tetragonal Ni8CuRhAl10 (No. 139), +1.5% (001) biaxial strain by PBEsol -> atomic volume 12 A^3/atom
monoclinic Zn4Sn2Te3Se3 (No. 12) by PBEsol -> atomic volume 25 A^3/atom
trigonal SrPbZn2O2S2 (No. 156), uniaxially strained by -1.2% along [11-20] by rev-vdW-DF2 -> atomic volume 19 A^3/atom
spinel ZnGa2O4 (Fd-3m), +0.8% uniaxial strain along [001] by HSE06 -> atomic volume 10 A^3/atom
orthorhombic V2Fe3Pt3 (No. 47) by r2SCAN (remark: doubtful) -> atomic volume 14 A^3/atom
monoclinic WAs2 (No. 12) by HSE06 -> atomic volume 16 A^3/atom
monoclinic Sr2GeO2Te2 (No. 12) by PBEsol -> atomic volume 23 A^3/atom
hexagonal LaNiAl (No. 189) by PBEsol -> atomic volume 19 A^3/atom
monoclinic Ti2TeSe6 (No. 12) by rev-vdW-DF2 -> atomic volume 24 A^3/atom
orthorhombic CsPbBr3 (No. 63), uniaxially strained by +2% along [100] by N12 -> atomic volume 40 A^3/atom [experimental value: unstrained CsPbBr3 (Pnma): volume = 39.83 Å³/atom (diffraction)]
CuZnGaSe3 (Cm), Cm order with 57% unlike pairs by PBEsol -> atomic volume 22 A^3/atom
hexagonal RbGdS2 (No. 194) by r2SCAN -> atomic volume 28 A^3/atom [experimental value: RbGdS2 (R-3m): volume = 27.92 Å³/atom (293 K, diffraction)]
trigonal KNaZnCdSbP (No. 156) by LDA -> atomic volume 25 A^3/atom
tetragonal VMo8 (No. 139), +2.4% (001) biaxial strain by r2SCAN -> atomic volume 16 A^3/atom
orthorhombic Mo2Co3Al (No. 65) by PBEsol -> atomic volume 12 A^3/atom
rhombohedral Cs2Rb2KCuSb2 (No. 166) by PBEsol -> atomic volume 40 A^3/atom
Ag2AlFeCl6I2 (P1), spins alternating (010) planes by r2SCAN -> atomic volume 32 A^3/atom
tetragonal Tl2SbBi (No. 115) by r2SCAN -> atomic volume 39 A^3/atom
triclinic Rb2Al2Se3S (No. 1), 2 GPa by r2SCAN -> atomic volume 28 A^3/atom
rhombohedral TiHfN2 (No. 166), 4 GPa by r2SCAN -> atomic volume 10 A^3/atom
chalcopyrite CdGeP2 by PBEsol -> atomic volume 22 A^3/atom [experimental value: volume = 22.15 Å³/atom (diffraction)]
orthorhombic MgHgZn3Te5 (No. 44) by WC -> atomic volume 30 A^3/atom
delafossite AgAlO2 (No. 166), uniaxially strained by -1.5% along [11-20] by SevenNet-l3i5 (machine-learned potential) -> atomic volume 11 A^3/atom [experimental value: unstrained AgAlO2 (P63/mmc): volume = 11.09 Å³/atom (diffraction)]
2H-SrNiO3, 3 GPa by PBEsol -> atomic volume 11 A^3/atom
tetragonal Co2PtNiN (No. 123), 10 GPa by HSE06 -> atomic volume 11 A^3/atom
rhombohedral Ta8NiC4S8 (No. 166), +0.5% (0001) biaxial strain by PBEsol -> atomic volume 15 A^3/atom
monoclinic In4AlPAs4 (No. 8), -1% (001) biaxial strain by SevenNet-l3i5+D3(BJ) (machine-learned potential) -> atomic volume 26 A^3/atom
orthorhombic PuRu2Si2 (No. 69), +1.2% (001) biaxial strain by PBEsol (remark: not the ground state) -> atomic volume 16 A^3/atom
trigonal Ta2W4C3N3 (No. 156) by r2SCAN -> atomic volume 11 A^3/atom
Sc2YS (R-3m) by PBEsol -> atomic volume 23 A^3/atom
tetragonal YTaN2O (No. 99) by HSE06 -> atomic volume 14 A^3/atom
CuInI4 (C2/m), at 4 GPa by LDA -> atomic volume 28 A^3/atom